{"compound": "GeSi₂", "space_group": "I4̄m2, tetragonal", "method": "DFT (PBEsol)", "calculated Eg (direct) [eV]": 0.509}
{"compound": "zinc-blende cadmium selenide", "system": "+1% biaxial strain in the (001) plane, other dimensions held", "method": "HSEsol", "calculated Eg (direct) [eV]": 1.372, "experimental value": "unstrained CdSe (zincblende, F-43m): band gap = 1.7 eV (300 K)"}
{"compound": "GaAlN₂", "space_group": "I4̄2d, tetragonal", "method": "DFT (r2SCAN)", "calculated Eg (direct) [eV]": 3.430}
{"compound": "LiMgP", "space_group": "F4̄3m, cubic", "system": "on the lattice of LiMgAs", "method": "SCAN", "calculated Eg (direct) [eV]": 2.648}
{"compound": "Ga₂ScInN₄", "space_group": "P4mm, tetragonal", "method": "WC", "calculated Eg (direct) [eV]": 0.984}
{"compound": "antifluorite sodium telluride", "system": "+1.6% uniaxial strain along [110], other dimensions held", "method": "DFT (PBEsol)", "calculated Eg (direct) [eV]": 1.961}
{"compound": "NiAs-type magnesium selenide", "method": "HSE06@PBE", "calculated Eg (direct) [eV]": 3.457, "experimental value": "MgSe (zinc blende, F-43m): band gap = 4.05 eV (300 K)"}
{"compound": "antifluorite beryllium carbide", "system": "+3% biaxial strain in the (001) plane", "method": "GW (G₀W₀@PBE)", "calculated Eg (direct) [eV]": 4.664}
{"compound": "LaBi2O4Cl", "space_group": "P4/mmm", "system": "on the lattice of YBi2O4Cl", "method": "HSE06@PBE", "calculated Eg (direct) [eV]": 2.743, "experimental value": "unstrained LaBi2O4Cl (P21/c): band gap = 2.79 eV (powder, optical absorption edge)"}
{"compound": "Na3OCl", "space_group": "Pm-3m", "method": "DFT (PBEsol)", "calculated Eg (direct) [eV]": 2.082}
{"compound": "SrCd₂As₂", "space_group": "P3̄m1, trigonal", "method": "hybrid DFT (HSE06)", "calculated Eg (direct) [eV]": 1.016}
{"compound": "BN", "space_group": "Fmm2", "method": "DFT (r2SCAN)", "calculated Eg (direct) [eV]": 5.141, "experimental value": "BN (hexagonal (h-BN), P63/mmc): smallest direct gap = 6.45 eV (film, doped, 300 K, photocurrent excitation spectroscopy)"}
{"compound": "InAl₂Sb₃", "space_group": "P3m1, trigonal", "method": "PBEsol+D3(BJ)", "calculated Eg (direct) [eV]": 0.656}
{"compound": "AlBP₂", "space_group": "P4̄m2, tetragonal", "method": "DFT (PBEsol)", "calculated Eg (direct) [eV]": 0.592}
{"compound": "Li3As", "space_group": "P63/mmc", "system": "+3% uniaxial strain along [0001]", "method": "DFT (PBEsol)", "calculated Eg (direct) [eV]": 1.465}
{"compound": "brucite MgH₂O₂", "system": "+3% biaxial strain in the (0001) plane", "method": "HSE06@PBE", "calculated Eg (direct) [eV]": 6.104}
{"compound": "KNa₂Sb", "space_group": "Fm3̄m, cubic", "system": "at 6 GPa", "method": "PBE0@PBE", "calculated Eg (direct) [eV]": 3.127, "experimental value": "KNa2Sb (cubic, AlCu2Mn type, Fm-3m): band gap = 1.0 eV (p-type)"}
{"compound": "GeSiC₂", "space_group": "P4̄m2, tetragonal", "method": "GW (G₀W₀@PBE)", "calculated Eg (direct) [eV]": 2.579}
{"compound": "diamond (carbon)", "system": "+2% biaxial strain in the (001) plane, other dimensions held", "method": "GW (G₀W₀@PBEsol)", "calculated Eg (direct) [eV]": 6.858, "experimental value": "unstrained C (diamond, Fd-3m): smallest direct gap = 7.3 eV (298 K)"}
{"compound": "InGa₂AlAs₄", "space_group": "P4̄m2, tetragonal", "method": "DFT (PBEsol)", "calculated Eg (direct) [eV]": 0.374}
{"compound": "RbN₃ (rubidium azide)", "space_group": "P4/mmm, tetragonal", "method": "PBE0", "calculated Eg (direct) [eV]": 5.758}
{"compound": "2H-aluminum nitride", "system": "-1.5% biaxial strain in the (0001) plane", "method": "DFT (r2SCAN)", "calculated Eg (direct) [eV]": 4.988, "experimental value": "unstrained AlN (P63mc): band gap = 6.02 eV"}
{"compound": "zinc-blende gallium(III) arsenide", "space_group": "F4̄3m, cubic", "method": "GW (G₀W₀@PBE)", "calculated Eg (direct) [eV]": 1.219, "experimental value": "band gap = 1.5 eV (0 K)"}
{"compound": "Al₂PSb", "space_group": "P3m1, trigonal", "method": "GW (G₀W₀@PBE)", "calculated Eg (direct) [eV]": 0.859}